r²SCAN+U predicts that NaNiPO4 in Fdd2 has an average volume per atom of 10.8 A^3/atom. r²SCAN+U predicts that O$_{6}$Ru$_{2}$V in Pc has an average volume per atom of 10.2 A^3/atom. r2SCAN predicts that BFMgO$_{2}$ in Pca2$_{1}$ has an average volume per atom of 10.0 A^3/atom. revTPSS predicts that Pt$_{3}$Sc$_{2}$Si$_{2}$ in Pbam has an average volume per atom of 15.8 A^3/atom. In experiments on it, the volume is 15.87 Å³/atom (298 K, diffraction). r²SCAN+U predicts that MnO$_{4}$Ru in P2$_{1}$/c has an average volume per atom of 9.9 A^3/atom. r²SCAN+rVV10 predicts that CoGeNS2 in P-3 has an average volume per atom of 13.5 A^3/atom. r2SCAN gives Lu$_{2}$O$_{5}$Zn$_{2}$ in C2/c an average volume per atom of 13.3 A^3/atom. HSE06+D3 gives Cu$_{5}$Se$_{3}$ in P4$_{2}$/mnm an average volume per atom of 16.2 A^3/atom. r2SCAN predicts that La2Be2GeSi in P-6m2 has an average volume per atom of 20.6 A^3/atom. r2SCAN gives Al$_{11}$FeMn$_{3}$ in P1 (nonmagnetic calculation) an average volume per atom of 13.6 A^3/atom. r²SCAN+rVV10 predicts that CoBi3 in P-3m1 has an average volume per atom of 29.1 A^3/atom. r²SCAN+U+rVV10 gives CrF$_{7}$Sn in P2/c an average volume per atom of 11.3 A^3/atom. r²SCAN+U gives Cu2CrO5 in C2/m an average volume per atom of 12.5 A^3/atom. r²SCAN+U predicts that vanadium(II) phosphate in Cmce has an average volume per atom of 10.3 A^3/atom. r2SCAN predicts that N$_{6}$NbSi$_{2}$Ta in Pm has an average volume per atom of 11.7 A^3/atom. r²SCAN+U gives Cu2Ni3O5 in C2/m an average volume per atom of 9.4 A^3/atom. r²SCAN+rVV10 gives Ag$_{2}$SbZn in P2/m an average volume per atom of 19.4 A^3/atom. r²SCANh gives Cs9In5Si7O26 in R3 an average volume per atom of 17.5 A^3/atom. r²SCAN+rVV10 predicts that NiSe$_{5}$Zr in P2$_{1}$/m has an average volume per atom of 22.2 A^3/atom. r2SCAN predicts that CuSi$_{2}$Ti in P4/nmm has an average volume per atom of 13.6 A^3/atom. r2SCAN gives half-Heusler CoMnTe an average volume per atom of 16.6 A^3/atom. r2SCAN predicts that CdS$_{4}$Ti$_{2}$ in Fd-3m has an average volume per atom of 20.5 A^3/atom. r²SCAN+U predicts that FeInO$_{4}$Zn in P2$_{1}$/c has an average volume per atom of 11.9 A^3/atom. r2SCAN gives CaCuSnS2 in P21/m an average volume per atom of 21.6 A^3/atom. r²SCAN+U+rVV10 gives AgFeO$_{4}$Se in Pca2$_{1}$ an average volume per atom of 13.4 A^3/atom. r²SCAN+U predicts that Hf2TiO5 in Cmcm (no spin) has an average volume per atom of 13.5 A^3/atom. r2SCAN gives Os$_{3}$Ta$_{2}$ZnZr$_{2}$ in R-3m an average volume per atom of 17.0 A^3/atom. r²SCAN+rVV10 gives AsAuNa$_{2}$ in Cmcm an average volume per atom of 22.0 A^3/atom. r2SCAN gives Ag$_{2}$Ge$_{3}$Ti$_{3}$ in C2/m (nonmagnetic calculation) an average volume per atom of 16.5 A^3/atom. r2SCAN predicts that GeLa$_{2}$MgO$_{6}$ in P2$_{1}$/c has an average volume per atom of 11.8 A^3/atom. r²SCAN+rVV10 predicts that IrMoO$_{5}$ in C2/c has an average volume per atom of 14.5 A^3/atom. r²SCAN+U gives MoO$_{6}$VY$_{2}$ in P2$_{1}$/c an average volume per atom of 11.8 A^3/atom.